At the GW (G₀W₀@PBE) level, SiGe (Pmma) (-1% biaxial strain in the (001) plane) shows a calculated direct band gap of 1.105 eV.

According to HSE06@PBE, 2H-carborundum has a calculated direct band gap of 5.074 eV. When SiC (cubic, F-43m) is measured, the smallest direct gap is 6.0 eV (300 K).

At the PBEsol level, HgAl2S4 (I-4) shows a calculated direct band gap of 2.164 eV.

At the PBE level, rock-salt sodium fluoride (Fm-3m, cubic) (+2% uniaxial strain along [111]) shows a calculated direct band gap of 6.037 eV. In experiments on unstrained NaF (Fm-3m), the optical gap is 10.6 eV (lowest absorption peak).

According to PBE0@PBE, zincite (zinc monoxide) (+2.25% biaxial strain in the (0001) plane, other dimensions held) has a calculated direct band gap of 3.238 eV. In experiments on unstrained ZnO (P63mc), the band gap is 3.37 eV (powder, 10 K, photoluminescence).

According to LDA, SrHgO₂ (R-3m, rhombohedral) has a calculated direct band gap of 2.722 eV.

According to GW (G₀W₀@PBEsol), cubic calcium difluoride (+3% biaxial strain in the (001) plane) has a calculated direct band gap of 10.43 eV. In experiments on unstrained CaF2 (fluorite, Fm-3m), the smallest direct gap is 11.7 eV (single crystal, Γ15-Γ1 interband transition, above exciton peak, reflection spectra).

At the PBEsol level, YGaN₂ (P3m1, trigonal) (-2.25% biaxial strain in the (11-20) plane, other dimensions held) shows a calculated direct band gap of 1.202 eV.

At the WC level, rhombohedral perovskite potassium metaniobate (at 4 GPa) shows a calculated direct band gap of 2.789 eV.

At the HSE06@PBE level, Al3PSb2 (I-4m2) shows a calculated direct band gap of 1.466 eV.

At the GW (G₀W₀@PBE) level, AlSb (aluminium antimonide) (F-43m, cubic) (+1.5% uniaxial strain along [110]) shows a calculated direct band gap of 2.218 eV. As measured, unstrained AlSb (zincblende, F-43m) has a smallest direct gap of 2.22 eV.

At the LAK level, AlBNAs (R3m) (+2.4% biaxial strain in the (10-10) plane) shows a calculated direct band gap of 0.918 eV.